Computed values

Compound & Space group & Case & Functional & Remark & ω_max(Γ) [1/cm] & experimental value \\
\hline
NaCl-type sodium bromide & - & under biaxial strain of +2.4% in the (001) plane & PBE+D3(BJ) & without LO-TO splitting & 159 & NaBr (Fm-3m): highest zone-centre phonon 135 cm⁻¹ (film, far-infrared transmission) \\
TiSiC2 & No. 115 & - & PBE & without LO-TO splitting & 752 & - \\
GeSi3 & No. 44 & under biaxial strain of +1.5% in the (010) plane & PBEsol & without LO-TO splitting & 482 & Si0.75Ge0.25 (diamond-type random alloy, Fd-3m): highest zone-centre phonon 502 cm⁻¹ (film, 300 K, Raman scattering) \\
lanthanum hexaboride (LaB6) & No. 221 & - & MACE-MPA-0 (machine-learned potential) & without LO-TO splitting & 1246 & highest zone-centre phonon 1234 cm⁻¹ (powder, Raman scattering) \\
GeSi7 & No. 35 & 1.5 GPa & PBE & without LO-TO splitting & 524 & - \\
GaAlPSb & No. 160 & - & r2SCAN & without LO-TO splitting & 379 & - \\
HgCdSnSe2S2 & No. 5 & - & PET-OMAD-S (machine-learned potential) & without LO-TO splitting & 327 & - \\
GaBP2 & No. 156 & under biaxial strain of +2% in the (0001) plane & SevenNet-0 (machine-learned potential) & without LO-TO splitting & 602 & - \\